compound, symmetry, case, theory, remark, result, observed
Pd2B, Pnnm, -1% strain applied along the [001] axis, HSE06, without LO-TO splitting, top zone-centre optical mode 578 cm⁻¹, -
CaPbSe2, R-3m, -, mBJ, -, calculated smallest valence-to-conduction band gap at the same k-point 2.193 eV, -
Pt3Rh, Pm-3m, -, LDA+SOC, -, calculated band gap 0.00 eV, -
Ba2MgIn3, Cm, +1.5% isotropic strain within the (001) plane, HISS, -, mean atomic volume 33.7 Å³/atom, -
Ta2WNb2C5, P3m1, -, HSE06, -, calculated band gap 0.00 eV, -
lead metavanadate, C222, -, r2SCAN, -, formation energy per atom -2.30 eV per atom, "PbV2O6 (Pnma): formation enthalpy = -1842 kJ/mol, or -2.121 eV/atom (room-temperature solution calorimetry)"
MgZn4SSe4, I-4m2, -, PBEsol, -, Debye temperature derived from elastic moduli 274.6 K, -
Ca3Cu2Zn2P4, P-3m1, -3% strain applied along the [0001] axis, PET-MAD-S 1.6 (machine-learned potential), -, softest optical mode frequency at q = 0 (negative if unstable) 61.30 cm⁻¹, -